Crystal	Symmetry	System	observed	Functional	Remark	Result
Cd2HgZn2Te5	R3m	-	-	AK13	-	calculated E_gap 1.1 eV
GeSi5	P3m1	+1.2% uniaxial strain along [11-20]	-	Tersoff (force field)	-	total energy per atom referenced to zero strain 1.300 meV atom⁻¹; uniaxial stress (+ tensile, − compressive) 1.707 GPa
Ba2RuAu	R3m	-	-	PET-OMat-S (machine-learned potential)	-	ΔE_f -0.1 eV atom⁻¹
V4C2AsSe	P-6m2	-	-	MACE-MPA-0 (machine-learned potential)	without LO-TO splitting	highest optical phonon frequency at Γ 457 cm-1
ordered In0.75Ga0.25Te	Pmmm	-	-	PET-OMAD-S (machine-learned potential)	-	ΔE_f -0.3 eV atom⁻¹
W7O6F30	R-3	-	-	r2SCAN	doubtful: it includes the strain energy of another functional's geometry	ΔE_f -2.8 eV atom⁻¹
CdSnSeTe	P3m1	-	-	SCAN	-	calculated E_gap 0.0 eV
Zr2PtS6	C2/m	under an applied pressure of 6 GPa	-	optB88-vdW	doubtful	m_e* 0.74 m_e
Mg3Pd4Hg2	P-3m1	-	-	HSE12s+SOC	-	density of electronic states g(E) within roughly 0.2 eV on either side of the Fermi level 0.285 states/eV per atom
Sr4Li3AgTe4F4	I-42m	-1% uniaxial deformation along [110]	-	PBEsol	-	volume per atom 21 Å^3/atom
NaAgBaMnV2O8	P3m1	-	-	r2SCAN	doubtful	hole effective mass (harmonic mean over directions) 5.311 m_e
SbAs3Te6	P21/m	(001)-plane biaxial strain: +2.4%	-	HSE06	-	longest center-to-vertex distance in the Te coordination polyhedron 3.503 Å; strain perpendicular to the (001) plane -3.654 %
TiIn7	Fm-3m	-	-	r²SCAN+D3(BJ)-ATM	-	volume per atom 23 Å^3/atom
V5NiSi2	P-4m2	-	-	LDA	doubtful: it includes the strain energy of another functional's geometry	ΔE_f -0.5 eV atom⁻¹
Pd8CoCuIn6	I4/mmm	-	-	r2SCAN	-	net spin moment 0.1 μB/atom
Sr5N2SeS	Cm	-	-	GLLB-SC	-	hole effective mass (harmonic mean over directions) 2.416 m_e
BaCaRuAlO6	F-43m	-	-	SCAN	not the ground state; doubtful: it includes the strain energy of another functional's geometry	ΔE_f -2.6 eV atom⁻¹
W4BC	P2/c	-	-	PET-MAD-S 1.6 (machine-learned potential)	-	ΔE_f -0.1 eV atom⁻¹
Cs2HAuBr6	I4/mmm	-	-	HSE06	-	calculated E_gap 2.3 eV
Ca4CdPb2	R-3m	-	-	r2SCAN	-	lowest optical phonon frequency at Γ (imaginary shown as negative) 53.52 cm-1
TiPt2Al4	R-3m	-	-	TM	-	net spin moment 0.1 μB/atom
NbVS2Se2	P-3m1	antiferromagnetic order between adjacent (0001) planes	-	optB86b-vdW	doubtful: it includes the strain energy of another functional's geometry	energy relative to the ferromagnetically initialized configuration -6.14 meV per V atom
HfV3S5Te3	P3m1	-	-	rev-vdW-DF2	-	density of electronic states g(E) within roughly 0.4 eV on either side of the Fermi level 0.677 states/eV per atom; spin polarization near E_F -14.93 %; maximum spin magnetic moment on a single atom 0.684 μ_B
Li9NTe3	Pm-3m	-	-	MACE-MPA-0+D3(BJ) (machine-learned potential)	-	bulk modulus 41 GPa
BaSc2SnO6	P4/mmm	-	-	rSCAN	doubtful: it includes the strain energy of another functional's geometry	ΔE_f -2.6 eV atom⁻¹
Sc5Hf3As8	R-3m	-	-	AM05	doubtful: it includes the strain energy of another functional's geometry	ΔE_f -1.3 eV atom⁻¹
Ag2GeS3	Cc	-	Ag2GeS3 (Cmc21): volume = 22.06 Å³/atom (diffraction)	PET-OMat-S (machine-learned potential)	-	volume per atom 23 Å^3/atom
BaZrPd2Sb2	P-3m1	+3% biaxial strain in the (0001) plane	-	r2SCAN	-	density of electronic states g(E) within roughly 0.2 eV on either side of the Fermi level 0.523 states/eV per atom; total energy per atom referenced to zero strain 24.01 meV atom⁻¹; mean in-plane normal stress in the tension-positive convention 4.845 GPa
TiIn2AlO6	R3	-	-	PBEsol	-	volume per atom 11 Å^3/atom
ordered Mg0.5Hg0.5Te	Pmn21	+0.75% uniaxial deformation along [010]	-	PBEsol	-	m_e* 0.07 m_e
Mn3Sn	Fm-3m	-	Mn3Sn (P63/mmc): volume = 15.77 Å³/atom (diffraction)	HSE06	not the ground state; doubtful	volume per atom 18 Å^3/atom
Hf6CN5	C2/m	-	-	PBEsol	-	calculated E_gap 0.0 eV